Simulation summary

BaNa2Mg (No. 225) was studied in GGA-PBEsol (remark: without LO-TO splitting), where its highest-frequency Γ mode without LO–TO splitting equals 138 cm^-1.

Within GGA-PBEsol, Ti6ZnTe2 (P-62m) is found to have a G_Hill of 52.03 GPa, a polycrystalline Young's modulus (Hill) of 136.9 GPa, a C11 of 204.9 GPa, a C12 of 107.4 GPa, a C13 of 83.00 GPa and a C33 of 169.6 GPa.

BaW2O6 (No. 12) was studied in GGA-PBEsol, where its theoretical band-gap energy equals 1.21 eV.

Within GGA-PBEsol, CaCdF4 (No. 141) (remark: doubtful) is found to have a hole conductivity effective mass (directional harmonic mean) of 2.982 m_e.

Zr2TaMo3 (No. 10) was studied in r²SCAN, where its mean bond length between the Zr site and its 14 nearest neighbours equals 3.056 angstrom.

Within r²SCAN, BeMgSi2P4 (No. 82) is found to have a hole conductivity effective mass (directional harmonic mean) of 0.401 m_e.

Within GGA-PBEsol, LaCo2GeSi (No. 107) is found to have a density of states within about 0.2 eV of the Fermi energy of 0.801 states/eV per atom, a G_Hill of 73.92 GPa, a polycrystalline Young's modulus (Hill) of 185.9 GPa, a C11 of 227.4 GPa, a C12 of 80.65 GPa and a C13 of 98.60 GPa.

Within MACE-MPA-0 (machine-learned potential), HfV3CN2 (No. 44) is found to have a V/N of 10.8 A^3/atom.

Cu2Ta3 (No. 164) was studied in EAM (force field), where its V/N equals 16.2 A^3/atom.

ZnSc2GeN4 (No. 82) was studied in HSE, where its theoretical band-gap energy equals 3.99 eV.

Within GGA-PBEsol, KGaSe2 (No. 140) is found to have an electron effective mass m* of 0.39 m_e.

Al2TeSe4 (No. 87) was studied in PET-MAD-S 1.6 (machine-learned potential), where its ΔHf equals -0.73 eV atom⁻¹.

Within HSE, HfPtSe2Te2 (No. 12) is found to have a theoretical band-gap energy of 0.00 eV.

GeSnO4 (No. 65) was studied in GGA-PBEsol, where its θD from elastic constants equals 601.9 K.

Al2HfN2 (No. 12) was studied in BEEF-vdW, where its V/N equals 11.5 A^3/atom.

OsPt5 (No. 65) was studied in PET-OMat-S (machine-learned potential), where its ΔHf equals 0.08 eV atom⁻¹.

Within GGA-PBEsol, iridium (No. 166) is found to have a speed of sound (longitudinal, polycrystalline) of 5.340 km/s, a transverse sound velocity vt of the polycrystalline aggregate of 2.913 km/s and a θD from elastic constants of 400.2 K. In the lab, Ir (Fm-3m) shows a longitudinal speed of sound of 5.444 km/s (298 K, quasi-isotropic) and a Debye temperature of 414 K (from elastic constants). In the lab, Ir (cubic, Fm-3m) shows a transverse speed of sound of 3.14 km/s (0 K).

Heusler MnCo2Si (Fm-3m) (+1.5% biaxial strain in the (110) plane) was studied in MACE-MPA-0 (machine-learned potential), where its V/N equals 11.2 A^3/atom. As measured, unstrained MnCo2Si (Fm-3m) has a volume of 11.09 Å³/atom (diffraction).

Within optB88-vdW, BaAl2Sn3 (No. 191) is found to have a V/N of 29.8 A^3/atom.

Cd3SnSe4 (No. 121) was studied in GGA-PBEsol (remark: doubtful: the cell is unstable against strain in DFT), where its C11 equals 54.29 GPa, its C12 equals 43.20 GPa, its C13 equals 42.64 GPa, its C33 equals 53.79 GPa and its C44 equals -6.92 GPa.

Within r²SCAN+D3(BJ), 1T-titanium(IV) telluride (No. 164) (+1.5% shear deformation between [1-100] and [0001]) is found to have a density of states within about 0.2 eV of the Fermi energy of 0.427 states/eV per atom, a Fermi velocity averaged over the Fermi surface of 4.000 10⁵ m/s, a strain energy of 0.301 meV/atom and a shear stress τ of 0.244 GPa.

Pb2ZnS3 (No. 71) was studied in HSE, where its theoretical band-gap energy equals 0.64 eV.

Ni6Zn2N (P4/mmm) was studied in DFT-LDA, where its density of states within about 0.2 eV of the Fermi energy equals 0.724 states/eV per atom.

Within r²SCAN, CoPtCu (No. 129) is found to have a magnetization M of 0.73 μB per atom.

AlGaSnI6 (No. 146) was studied in rVV10, where its lowest zone-centre optic mode frequency (negative when imaginary) equals 26.10 cm^-1.

Within TASK, RbK2ReO4 (I-4) is found to have a theoretical band-gap energy of 2.85 eV.

Cs2TeS2 (No. 36) was studied in DFT-LDA, where its V/N equals 32.6 A^3/atom.

Within GGA-PBEsol, Gd3Cu2AgO6 (No. 12) is found to have an average bond length from Cu to its 2 closest atoms of 1.811 angstrom and an average bond length from Ag to its 2 closest atoms of 1.988 angstrom.

Within GGA-PBEsol, TaV2Ru (F-43m) is found to have a compression modulus of 242 GPa.

Sc3Ru2Cd (P4/mmm) was studied in HSE, where its C44 equals 51.32 GPa, its ν (Hill average) equals 0.293, its speed of sound (longitudinal, polycrystalline) equals 4.887 km/s, its transverse sound velocity vt of the polycrystalline aggregate equals 2.645 km/s and its θD from elastic constants equals 333.1 K.

KGaO2 (P63/mmc) was studied in r²SCAN+D3(BJ)-ATM (remark: without LO-TO splitting), where its highest-frequency Γ mode without LO–TO splitting equals 608 cm^-1.

Ta3W2Mo (No. 65) was studied in N12, where its density of states within about 0.4 eV of the Fermi energy equals 0.682 states/eV per atom and its enthalpy of mixing ΔH_mix from the Cmmm end members W5Mo and Ta5Mo equals -111.1 meV/atom.